Calculated properties

formula  space group  case  functional  remark  theoretical band gap [eV]  observed
ScRh2PtB  P4/mmm  -  HSE  -  0.0  -
Pd2NiSn4  R-3m  +1.5% strain applied along the [1-100] axis  HISS  -  0.0  -
C12H7NO3  P-1  pressure: 2 GPa  rSCAN  -  2.0  -
Sc3BiSeS5  P21/m  -  r²SCAN  -  1.8  -
La2WO6  Pmn21  -2.25% biaxial strain in the (001) plane, other dimensions held  HSE  -  4.4  -
MnV5B8  C2  -1% (100) biaxial strain  HSE  -  0.0  -
C10H6N4O4  Fmmm  pressure: 0.5 GPa  r²SCAN+D3(BJ)  -  2.1  -
AuInS2  P42/m  +1% (001) biaxial strain  HSE  -  3.7  -
CoAu3  Pm-3m  -  HSE  not the ground state  0.0  -
SnGe3Se3Te  Pm  -  PBE0@PBE  -  1.6  -
fergusonite yttrium niobate  -  [100], [010] shear strain component = +3.38%  r²SCANh  -  5.1  unstrained YNbO4 (C2/c): band gap = 4.4 eV (transmittance)
cesium tetrabromomanganate(II)  I4/mmm  -  PBEsol+DMFT  not the ground state  3.9  -
Mg3BN3  P4/mmm  +0.5% uniaxial strain along [001]  LDA  -  0.4  -
gallium orthoarsenate  P21/c  -  PBEsol0  -  3.7  -
AgAl3In2Se8  P-4  -  evGW0@r²SCAN  -  2.0  -
BeCdHg4Zn2Te8  Cm  at 1 GPa  r²SCAN0  -  1.6  -